Computed values

Within DFT (r2SCAN), Ni3S4 (space group Fd-3m) is found to have a cohesive energy of 4.15 eV/atom.
Within DFT (PBEsol), CsNbB2O6 (space group Pmn21) is found to have a formation enthalpy of -2.6 eV/atom.
Within hybrid DFT (HSE06), CoCO3 (space group R-3c) is found to have a spin magnetic moment of Co of 2.66 μ_B.
Within DFT (r2SCAN), SmCsGeSe4 (space group P212121) (remark: 4f levels left out) is found to have a theoretical VBM–CBM gap of 2.1 eV. As measured, it has a band gap of 2.2 eV (orthorhombic).
Within r²SCAN+D4, green phase CuDy2BaO5 (remark: in its own antiferromagnetic order; 4f moments left out) is found to have a net magnetization of 0.0 μB per atom.
Within r²SCAN+rVV10, FeO (space group Fm-3m) is found to have a formation enthalpy of -1.3 eV/atom. In the lab, it shows a formation enthalpy of -1.409 eV/atom (298 K).
AgTi2 (space group I4/mmm) was studied in revTPSS, where its formation enthalpy equals -0.1 eV/atom. Experiment gives it a formation enthalpy of -6.901 kJ/mol (powder, direct synthesis calorimetry).
Within r²SCAN, corrected for spin-orbit coupling, orthorhombic Sb2Se3 (space group Pnma) is found to have a formation enthalpy of -0.3 eV/atom. In experiments on it, the formation enthalpy is -0.2647 eV/atom (298 K).
Within vdW-DF2, Zn3As2 (space group P42/nmc) is found to have a formation enthalpy of -0.2 eV/atom. In experiments on it, the formation enthalpy is -136 kJ/mol.
TiN was studied in DFT (r2SCAN) (remark: the same as its TO mode, since it is a metal in this method), where its longitudinal optical phonon frequency at the Γ point equals 523 cm^-1.
Within r²SCAN+D4, MgNi3C (space group Pm-3m) is found to have a unit-cell edge length a of 3.774 Å. In experiments on it, a = 3.811 Å (295 K, time-of-flight neutron powder diffraction).
FeB-type ZrSi was studied in vdW-DF2, where its unit-cell edge length a equals 7.164 Å, its lattice parameter b equals 3.859 Å and its c-axis length equals 5.404 Å. In experiments on it, a = 6.993, b = 3.784, c = 5.3 Å (powder, Debye-Scherrer XRD, on the paper's own axes).
skutterudite RhSb3 was studied in hybrid DFT (HSE06), where its unit-cell edge length a equals 9.250 Å. When it is measured, a = 9.232 Å (CoAs3 type).
Within RPA, scheelite-type CaMoO4 (space group I41/a) (on the r2SCAN structure) is found to have a cohesive energy of 5.58 eV/atom.
Within BLYP, CrSc3O6 (space group R-3) is found to have a maximum Gamma-point phonon wavenumber with the LO-TO correction of 681 cm^-1.
monoclinic HfO2 (space group P21/c) (on the r2SCAN structure) was studied in G0W0@r²SCAN, plus r²SCAN's shift by spin-orbit coupling, where its theoretical Eg (direct) equals 6.26 eV. When HfO2 (P21/c) is measured, the smallest direct gap is 5.61 eV (monoclinic, powder, 300 K, diffuse reflectance).
orthorhombic WTe2 was studied in PET-OMat, harmonic, on a structure that the potential relaxed and DFT didn't (remark: without LO-TO splitting), where its maximum zone-center phonon frequency (no LO-TO splitting) equals 228 cm^-1.
Within revPBE, cubic La2O3 is found to have a unit-cell edge length a of 11.476 Å. Experiment gives it a = 11.38 Å (bixbyite type).
LuPrSe3 (space group Cmcm) was studied in vdW-DF2, where its unit-cell edge length a equals 4.149 Å, its lattice parameter b equals 13.538 Å and its c-axis length equals 10.218 Å. Measurements on LuPrSe3 (Cmcm) find a = 4.005, b = 12.996, c = 9.865 Å (single crystal, 193 K, single-crystal X-ray diffraction, on the paper's own axes).
Within RPBE, marcasite FeTe2 (space group Pnnm) is found to have a unit-cell edge length a of 5.301 Å, a lattice parameter b of 6.307 Å and a c-axis length of 3.928 Å. When it is measured, a = 5.26 Å (ε, oP6, on the paper's own axes).
Sn2Ir (space group Fm-3m) (r²SCAN-relaxed geometry) was studied in RPA (remark: from white Sn), where its formation enthalpy equals -0.4 eV/atom.
Within r²SCAN+U, rhombohedral TiF3 is found to have a theoretical VBM–CBM gap of 1.5 eV.
α-Hf was studied in revTPSS, where its unit-cell edge length a equals 3.164 Å and its c-axis length equals 5.009 Å. Experiment gives it a = 3.194, c = 5.051 Å (hcp (A3)).
Within B3LYP, defect chalcopyrite Ga2ZnS4 is found to have a theoretical Eg (direct) of 3.51 eV.
Bi2Cs3Br9 (space group P-3m1) was studied in hybrid DFT (HSE06), where its theoretical VBM–CBM gap equals 3.3 eV. In experiments on it, the optical gap is 2.58 eV (layered vacancy-ordered triple perovskite, powder, 300 K, diffuse reflectance).
NaCl-type ThS (r²SCAN-relaxed geometry) was studied in RPA, where its formation enthalpy equals -1.8 eV/atom. In experiments on ThS (Fm-3m), the formation enthalpy is -94.5 kcal/mol (single crystal, 298 K).
Within B3LYP, TbPO4 (space group I41/amd) is found to have an electronic contribution to the dielectric constant of 3.00.
Y3Sc2Al3O12 (space group Ia-3d) was studied in LAK, where its V/N equals 12 A^3/atom. As measured, Y3Sc2Al3O12 (Ia-3d) has a volume of 11.55 Å³/atom (diffraction).
spinel-type K2ZnC4N4 was studied in PBE0, where its single-crystal elastic constant C33 equals 25.2 GPa, its single-crystal elastic constant C44 equals 4.0 GPa and its single-crystal elastic constant C66 equals 4.0 GPa.
Within DFT (PBEsol), CeB6 (space group Pm-3m) is found to have a V/N of 10 A^3/atom. As measured, it has a volume of 10.16 Å³/atom (338 K, diffraction).
Within r²SCAN+rVV10, In3La (space group Pm-3m) is found to have a formation enthalpy of -0.6 eV/atom. As measured, it has a formation enthalpy of -49.94 kcal/mol (AuCu3 type, 298 K, DTA).
BaMnF4 (space group Cmc21) was studied in SCAN (remark: in its own antiferromagnetic order), where its net magnetization equals 0.0 μB per atom.